Simulation summary

According to DFT (PBEsol), SrZn4Ge3 (strontium zinc germanide) [No. 123] (remark: without LO-TO splitting) has a maximum zone-center phonon frequency (no LO-TO splitting) of 228 1/cm.
At the PET-MAD-S 1.6 (machine-learned potential) level, Ta2Nb2SiC2 [R3m] (R3m order with 14% unlike pairs) shows a volume per atom of 13.9 Å³ per atom.
At the DFT (PBEsol) level, BaLi2SiO4 [No. 121] shows a volume per atom of 12.2 Å³ per atom. In experiments on BaLi2SiO4 (P63cm), the volume is 12.55 Å³/atom (298 K, diffraction).
At the HSE06+D3 level, He [Im-3m] (at 1.5 GPa) shows a theoretical band gap of 20.62 eV.